Calculated properties

formula, space group, system, theory, remark, volume per atom [Å³/atom], experimental value
Al4Ca3Ga2, No. 189, -, PBEsol, -, 21.2, -
C5MoW4, No. 38, -, LDA, -, 10.2, -
NaPRb2, No. 194, -, HSE06, -, 34.2, -
KLuTe2, No. 166, -, PBEsol, -, 33.2, -
CdSb2, No. 164, -, PBEsol, -, 27.1, -
chalcopyrite AgAlS2, -, under biaxial strain of +1.2% in the (110) plane, PET-OMat-S (machine-learned potential), -, 21.9, unstrained AgAlS2 (I-42d): volume 20.80 Å³/atom (diffraction)
CdS2SeZn2, No. 44, -, Stillinger-Weber (force field), -, 22.3, -
SSc2Te, No. 194, under biaxial strain of -3.6% in the (0001) plane, LDA, -, 18.7, -
Bi2Ga7P2Sb3, No. 160, -, SevenNet-l3i5 (machine-learned potential), -, 27.4, -
CuInSe4Si, No. 82, -, PBEsol, -, 24.4, -
Br3ClV, No. 31, at a pressure of 4 GPa, HSE06+D3(BJ), -, 25.4, -
beta-Ti3Au, Pm-3n, -, HSE06, -, 16.3, volume 16.54 Å³/atom (diffraction)
Ag2La2O5, No. 12, under biaxial strain of -3% in the (100) plane, PBEsol, -, 14.3, -
CuAlTe2, I-42d, -, PET-OMat-S (machine-learned potential), -, 28.0, -
Al2O3, No. 58, -, PET-MAD-S 1.6 (machine-learned potential), -, 13.2, "Al2O3 (R-3c): volume 8.49 Å³/atom (298 K, diffraction)"
RuY2Zn, No. 123, -, MACE-MPA-0 (machine-learned potential), -, 21.4, -
ScGaF6, Fm-3m, -, PBEsol, -, 14.8, -
MgBi4O8, P-1, -, HSE06, -, 15.3, -
AlO, No. 139, -, PBEsol, -, 12.9, -
B2 AlCo, No. 221, -, PET-OMAD-S (machine-learned potential), -, 11.2, -
CoGeIrTi, No. 119, -1% uniaxial deformation along [001], PBEsol, -, 13.1, -
NbSi2Ti, No. 26, -, PBEsol, -, 14.8, -
LaTaTe4, No. 36, -, SG4, doubtful: it relaxed to a cell whose proportions differ from the given one's by over 8%, 29.9, -
CdMgO2, No. 166, -, PET-MAD-S 1.6 (machine-learned potential), -, 11.2, -
C2K2Pd, No. 164, -, HSE06, -, 24.3, -
ScZrRh2, Fm-3m, -, LDA, -, 16.3, -
TiSnS2Se2, P-3m1, -, HSE06+D3(BJ), -, 21.4, -
cubic CdF2, -, -0.75% uniaxial deformation along [111], r2SCAN, -, 13.1, unstrained CdF2 (Fm-3m): volume 13.03 Å³/atom (diffraction)
Ga2InMg2Ru, No. 12, -, r2SCAN+rVV10, -, 17.8, -
Ge2W, No. 139, +0.5% uniaxial deformation along [110], PET-MAD-S 1.6 (machine-learned potential), -, 15.1, -
GaIrLaN, No. 129, -, PBEsol, -, 17.0, -
Ba3FGaO4, No. 140, -, SevenNet-l3i5 (machine-learned potential), -, 17.8, -